Crystal, Symmetry, observed, Theory, Result
orthorhombic Ga₄Se₃, Pnnm, -, r2SCAN+rVV10, net spin moment 0.00 μ_B/atom
MgV2O6, C2/c, "MgV2O6 (C2/m): highest zone-centre phonon = 925 cm⁻¹ (powder, Raman)", "r2SCAN+U, harmonic", "lowest optical phonon frequency at Γ from r2SCAN+U (negative if imaginary) 75 cm-1; max. phonon frequency at q = 0 (r2SCAN+U, without NAC) 993 cm-1; lowest phonon frequency at cell-doubling wave vectors (r2SCAN+U, negative if imaginary) 31 cm-1; largest imaginary phonon frequency (r2SCAN+U, reported as negative, 0 if none) 0 cm-1; highest lattice vibrational frequency from r2SCAN with a Hubbard U correction 1054 cm-1; average phonon frequency (r2SCAN+U) 415 cm-1"
anti-Ruddlesden-Popper Ca₄Sb₂O, I4/mmm, -, r2SCAN, net spin moment 0.00 μ_B/atom
trigonal Zr₃Te₄S₂, P3m1, -, rev-vdW-DF2, ΔHf -1.13 eV/atom
orthorhombic InPr₂N, Cmcm, -, r2SCAN, atomic volume 23.5 A^3/atom
hexagonal ZrHf₃ (21-31) surface, P6₃/mmc, -, r2SCAN, E_surf 2.06 J/m²
orthorhombic Sn₂Ca₃O₇, Cmc2₁, -, "Meep, on r2SCAN with the gap of HSE06", ER of the wire-grid polarizer (WGP) at 248 nm 2.5 dB; TM transmittance of the wire-grid polarizer at 248 nm 90 %
trigonal AuRu₂Sc₃, P-3m1, -, r2SCAN, shear modulus G 61 GPa; elastic modulus 161 GPa
In7Bi, Fm-3m, -, r2SCAN, calculated bandgap 0.00 eV
tetragonal AlReGe, P4/nmm, -, r2SCAN, atomic volume 14.4 A^3/atom
Ta2Te9, P-1, -, "AMSET without the carriers' screening of phonons (r2SCAN's bands fitted to HSE06's, with spin-orbit coupling)", relative contribution of polar optical phonons to electron scattering in the pure crystal at 300 K 74 %; AMSET peak σS² along the most favourable axis divided by σS² along the least favourable axis at equal n-type doping and 300 K 7.3; maximum n-type power factor along the best axis at 300 K (AMSET) 30.3 μW/(cm K²); n-type electrical conductivity from AMSET at a carrier density of 10¹⁹ cm⁻³ and T = 300 K 36 S/cm; electron mobility at n = 10¹⁹ cm⁻³ and 300 K (AMSET) 23 cm²/(V s)
rhombohedral Bi₂TeS₂, R-3m, -, r2SCAN+rVV10, shear modulus G 19 GPa; elastic modulus 48 GPa